First-principles data

Q: What does PET-OMat-S (machine-learned potential) give for Hf3SnO8 (Amm2) (-0.75% uniaxial strain along [001])?
A: The average volume per atom is 11.4 Å³/atom.

Task: estimate the r²SCAN+rVV10 result for MgGe2ZrO5 (P3m1) (-0.75% biaxial strain in the (0001) plane).
Answer: average volume per atom 15.0 Å³/atom

Q: What does PET-OMat-S (machine-learned potential) give for MgLa2Ge2 (P4/mbm) (-2% uniaxial strain along [110])?
A: The average volume per atom is 25.9 Å³/atom.

Q: What does PET-OMat-S (machine-learned potential) give for cubic barium titanium oxide (Pm-3m) (at 3 GPa)?
A: The average volume per atom is 12.9 Å³/atom.
When BaTiO3 (Pm-3m) at ambient pressure is measured, the volume is 12.86 Å³/atom (diffraction).

Task: estimate the SevenNet-l3i5 (machine-learned potential) result for InAlPAs (R3m) (-1.5% biaxial strain in the (0001) plane).
Answer: average volume per atom 24.2 Å³/atom

Q: What does GGA-PBEsol give for Hf2CN (R-3m) (-2% biaxial strain in the (0001) plane)?
A: The average volume per atom is 11.5 Å³/atom.

Q: What does GGA-PBEsol give for anti-CdCl2-type Cs2O (R-3m) (+2% biaxial strain in the (0001) plane)?
A: The average volume per atom is 34.6 Å³/atom.
Experimentally, unstrained Cs2O (R-3m) has a volume of 33.10 Å³/atom (diffraction).

Q: What does SevenNet-0 (machine-learned potential) give for MgSnP2 (R3m)?
A: The average volume per atom is 25.7 Å³/atom.

Task: estimate the TPSS result for Pb6S5Se (C2/m).
Answer: average volume per atom 27.1 Å³/atom

Q: What does SevenNet-0 (machine-learned potential) give for Na2Li2OSe (R3m)?
A: The average volume per atom is 17.2 Å³/atom.

Q: What does SevenNet-l3i5 (machine-learned potential) give for GeMoCSn (P3m1)?
A: The average volume per atom is 18.7 Å³/atom.

Q: What does PET-OMat-S (machine-learned potential) give for lanthanum aluminum germanide (LaAlGe) (I41md)?
A: The average volume per atom is 23.7 Å³/atom.
When LaAlGe (I41md) is measured, the volume is 23.23 Å³/atom (diffraction).